Computed values

formula & space group & system & theory & remark & result & experiment \\
\hline
Mg₂Cd₂Se₃Te & Cm & +2.4% biaxial strain in the (001) plane & PBE+D3(BJ) & - & mean atomic volume 29 Å^3/atom & - \\
SrHgPBr & Pmm2 & +1% uniaxial strain along [010] & HSE06@PBE & - & calculated minimum direct energy gap 1.496 eV & - \\
Pt2NiAg2Cu7 & Pmmm & -3.6% biaxial strain in the (001) plane & SevenNet-0 (machine-learned potential) & - & strain energy Es 17.89 meV atom⁻¹; average of the two in-plane principal stresses (tension taken as positive) -6.564 GPa & - \\
Fe₂Co₂Pd & I4mm & - & MACE-MPA-0 (machine-learned potential) & doubtful: it relaxed to a cell whose proportions differ from the given one's by over 8% & softest optical mode frequency at q = 0 (negative if unstable) 116.8 1/cm & - \\
Ti2CoPtSi2 & P21/m & - & SevenNet-0 (machine-learned potential) & without LO-TO splitting & highest-frequency Γ mode without LO–TO splitting 379 1/cm & - \\
Rb₂AgYCl₆ & Fm3̄m & - & r2SCAN meta-GGA & - & mean atomic volume 30 Å^3/atom & - \\
BaSrTi₂O₆ & Fm3̄m & +3% uniaxial strain along [111], other dimensions held & DFT (PBEsol) & - & calculated E_gap 1.7 eV & Ba0.5Sr0.5TiO3 (alloy, Pm-3m): optical gap = 3.05 eV (film, spin-coated at 5500 rpm on Si(100), annealed 850 C, reflectance Tauc plot) \\
Bi₂S₃ & Pnma & -1% uniaxial strain along [010] & DFT-LDA & - & calculated E_gap 1.1 eV & unstrained Bi2S3 (orthorhombic, Pnma): band gap = 1.3 eV \\
PdPt & Imm2 & - & EAM (force field) & - & mean atomic volume 15 Å^3/atom & - \\
RuV3O8 & Pmmm & - & DFT (PBEsol) & - & heat of formation -2.1 eV atom⁻¹ & - \\
B1 PbS & - & - & PET-MAD-S 1.6 (machine-learned potential) & without LO-TO splitting & highest-frequency Γ mode without LO–TO splitting 72 1/cm & highest zone-centre phonon = 65 cm⁻¹ (at 300 K) \\
Fe₃Cu₃Sn₂ & P6̄m2 & - & MACE-MPA-0 (machine-learned potential) & - & arithmetic mean of the Voigt and Reuss shear moduli 39.29 GPa; aggregate Young's modulus Y (VRH) 105.1 GPa; C11 158.0 GPa; C12 89.02 GPa; C13 75.95 GPa; C33 171.2 GPa & - \\
Mg₂Pb₃S₄Se & Imm2 & - & DFT (PBEsol) & - & longest Pb–neighbour distance in the first coordination sphere 3.158 angstrom & - \\
WMoS₄ & - & two-dimensional crystal, -2% uniaxial strain along a shortest lattice vector & DFT (PBEsol) & - & cell parameter a 3.081 angstrom; cell length b 5.469 angstrom; mean distance to the closest neighbouring atom 2.385 angstrom; thickness between the outermost atoms 3.143 angstrom; shortest bond length from Mo to its first coordination sphere 2.383 angstrom; longest Mo–neighbour distance in the first coordination sphere 2.404 angstrom & - \\
LaWN₃ & R3c & - & DFT (PBEsol) & - & calculated E_gap 0.9 eV & band gap = 1.2 eV (powder) \\
SnSi₄Ge₅ & Cm & - & PET-OMat-S (machine-learned potential) & - & arithmetic mean of the Voigt and Reuss shear moduli 44.26 GPa; aggregate Young's modulus Y (VRH) 107.9 GPa & - \\
Ba2OI2 & Cmmm & -1% uniaxial strain along [010] & DFT (PBE) & - & cell parameter a 6.218 angstrom; cell length b 14.85 angstrom; unit-cell edge length c 3.894 angstrom; ρ_calc 5.030 g/cm³; mean distance to the closest neighbouring atom 3.065 angstrom; shortest bond length from Ba to its first coordination sphere 2.623 angstrom & - \\
LiPd₂Zn & Fm3̄m & - & DFT (PBE) & doubtful: differences from other cells or methods may come from unequal k-meshes, smearings or other settings & softest optical mode frequency at q = 0 (negative if unstable) 145.5 1/cm & - \\
Hf₃Si₃N₈ & R3 & - & HSE06@PBE & - & calculated E_gap 4.1 eV & - \\
InAl₆PAs₆ & Imm2 & - & WC & - & average electron effective mass 0.37 m_e & - \\
KLaSn₂O₆ & P4/mmm & +0.8% biaxial strain in the (100) plane & MACE-MPA-0 (machine-learned potential) & - & strain energy Es 1.681 meV atom⁻¹; average of the two in-plane principal stresses (tension taken as positive) 2.387 GPa & - \\
GaSe & P63/mmc & - & PBE+D3(BJ) & doubtful & energy difference ΔE with respect to the R3m phase 154.4 meV atom⁻¹ & - \\
RuGe & Pm3̄m & +2.4% uniaxial strain along [001] & DFT (PBEsol) & - & calculated E_gap 0.0 eV & unstrained RuGe (B20 cubic, P213): band gap = 0.15 eV (ceramic, electrical resistivity) \\
Sr₂HfSnO₆ & Fm3̄m & - & r2SCAN meta-GGA & doubtful & hole eff. mass (directional harmonic avg.) 1.217 m_e & - \\
zinc-blende CdTe & F-43m & -3% biaxial strain in the (001) plane & PW91 & - & strain energy Es 7.854 meV atom⁻¹; average of the two in-plane principal stresses (tension taken as positive) -1.151 GPa & - \\
Bi₃AlO₆ & R3 & - & PBEsol0 & - & calculated E_gap 3.9 eV & - \\
Cu₂MgSnS₄ & P3̄m1 & - & DFT (PBE) & - & D(E) averaged from about 0.2 eV below to about 0.2 eV above EF 0.646 states/eV per atom & - \\
fct FePt & - & - & LDA (VWN) & - & magnetic moment 1.6 μB per atom & net moment = 1.7 μB/atom \\
c-Si & - & - & GFN1-xTB (tight binding) & - & Vickers hardness HV from an empirical formula 7.108 GPa; longitudinal sound speed in the polycrystalline material 8.318 km s⁻¹; polycrystalline shear wave velocity 4.711 km s⁻¹; Debye temperature derived from elastic moduli 556.7 K & Knoop hardness = 11.28 GPa (diamond, 300 K), longitudinal speed of sound = 9.05 km/s, transverse speed of sound = 5.35 km/s (298 K, isotropic average from elastic moduli), Debye temperature = 658 K (diamond) \\
BaHfO₂F₂ & R3m & - & HSE06@PBE & - & calculated E_gap 6.4 eV & - \\
TaNbC₂ & P6̄m2 & - & DFT (PBE) & - & mean atomic volume 13 Å^3/atom & - \\
In₃GaP₄ & P4̄m2 & -0.8% biaxial strain in the (001) plane & DFT (PBE) & - & mean atomic volume 25 Å^3/atom & - \\